At the HSE06 level, Ag2S [P2_12_12_1] shows a theoretical min. direct gap of 1.07 eV. In experiments on Ag2S (P21/c), the optical gap is 0.9 eV (assuming direct transitions, at an unstated temperature, from a Tauc plot of absorption, on a cold-rolled foil).

According to r²SCAN, K4Ti7O14 [P2_1] (remark: the magnetic order is undecided) has a largest atomic magnetic moment of 0.50 μ_B, a magnetization of 0.00 T and a min(E_non-FM) − EFM of 0.0 meV per magnetic atom.

According to DD-r2SCANH with spin-orbit coupling, PbPa2O6 [Immm] has a theoretical band-gap energy of 3.1 eV.

According to r²SCAN, Ba2Nb7H2O8 [I4/mmm] has a magnetic moment of 0.0 μB/atom.

According to r²SCAN, Ti2FeCo3GaGe(100) surface [P4/nmm] has a WF of 4.5 eV.

According to HSE06, rock-salt GaN has a theoretical min. direct gap of 4.22 eV, a calculated density of 7.46 g/cm^3 and an energy above the lowest-energy combination of other phases of 476 meV/atom. As measured, GaN (wurtzite, P63mc) has a band gap of 3.44 eV (300 K) and a density of 6.1 g/cm³ (300 K).

According to r²SCAN, Ta2FeAl3 [R-3m] has a theoretical band-gap energy of 0.0 eV.

At the r²SCAN level, MgMnIrSn [F-43m] shows a ΔEf of -0.3 eV per atom.

According to r2SCAN+rVV10, ordered Cu2Sn0.5Si0.5Te3 [P1] has a calculated density of 6.00 g/cm^3, an energy above the lowest-energy combination of other phases of 28 meV/atom and a cohesive energy of 3.43 eV per atom.

At the r²SCAN level, Ce3Sc4N8 [R-3m] shows a ΔEf of -1.6 eV per atom.

According to r²SCAN, ordered GeTe0.4S1.6(312) surface [I-4] has an E_surf of 0.4 J/m2.

According to r²SCAN, Ti2VSnC2Sb [P3m1] has a ΔEf of -0.6 eV per atom.

At the r2SCAN+U level, orthorhombic WO2 [Pnma] shows a B0 of 239 GPa.

At the r²SCAN level, MgS(021) surface [Cm] shows an E_surf of 0.6 J/m2.

According to r²SCAN, Sc3As2Te(110) surface [I4/mmm] has an E_surf of 0.5 J/m2.

At the r²SCAN level, MnRu3Ga4 [R-3m] shows a ΔEf of -0.4 eV per atom.

At the r²SCAN level, Sb2O3 [P2_1/m] shows a calculated density of 5.19 g/cm^3 and a cohesive energy of 4.10 eV per atom. Experimentally, Sb2O3 (phase not stated) has a density of 5.5 g/cm³ (specific gravity, commercial pigment or extender grade) and a cohesive energy of 4.0547 eV per atom (0 K).

According to r²SCAN, Ta4Rh3 [P6/mmm] has a calculated density of 15.16 g/cm^3, an energy above the lowest-energy combination of other phases of 66 meV/atom, a cohesive energy of 7.29 eV per atom and a density of states at the Fermi energy of 0.67 per eV per atom.

According to r²SCAN, Zr6RuO(1-12) surface [P-1] has a WF of 3.8 eV.

According to r²SCAN, Ti2W [I4/mmm] has a B0 of 148 GPa.

According to G0W0@r2SCAN, CaHf2(CN2)2N2 [R-3m] has a theoretical Eg (G0W0) of 3.88 eV.

At the r²SCAN level, Lu5Pd2Cu(105) surface [I4/mcm] shows an E_surf of 1.2 J/m2.

At the r²SCAN level, CuNbS3 [Pnma] shows a shear modulus of elasticity of 16 GPa and a Young's modulus E of 40 GPa.

According to HSE06, SrHfO3 [Pnma] has a theoretical min. direct gap of 5.86 eV, a theoretical Eg (with SOC) of 5.76 eV, a calculated density of 7.64 g/cm^3 and an energy above the lowest-energy combination of other phases of -46 meV/atom. In experiments on it, the density is 7.6 g/cm³ (orthorhombic perovskite). In experiments on SrHfO3 (Pnma), the band gap is 6.1 eV (film, spectroscopic ellipsometry).

According to r²SCAN, Cs2NaGdH6 [Fm-3m] has a calculated density of 3.74 g/cm^3 and a cohesive energy of 2.39 eV per atom.

At the r2SCAN+U level, Cs2Li2CoO4 [P-1] shows a magnetic moment of 0.0 μB/atom.

At the r2SCAN+U level, AgMo2O7 [P-1] shows a calculated density of 4.43 g/cm^3 and an energy above the lowest-energy combination of other phases of 50 meV/atom.

At the r²SCAN level, CaCo2P2 [I4/mmm] shows a calculated density of 5.20 g/cm^3, an energy above the lowest-energy combination of other phases of -42 meV/atom, a cohesive energy of 4.52 eV per atom and a density of states at the Fermi energy of 0.44 per eV per atom.

According to r²SCAN, BaPbGaTaO6 [F-43m] has a cell volume per atom of 13 Å^3/atom.

According to HSE06, La2MgTiO6 [P2_1/c] has a theoretical min. direct gap of 5.01 eV, a theoretical Eg (with SOC) of 4.99 eV, a calculated density of 6.10 g/cm^3 and an energy above the lowest-energy combination of other phases of -7 meV/atom.

At the r²SCAN level, BaAu2SnSe4 [C222_1] shows a B0 of 30 GPa.

According to r²SCAN, rutile TaO2 has a shear modulus of elasticity of 114 GPa and a Young's modulus E of 301 GPa.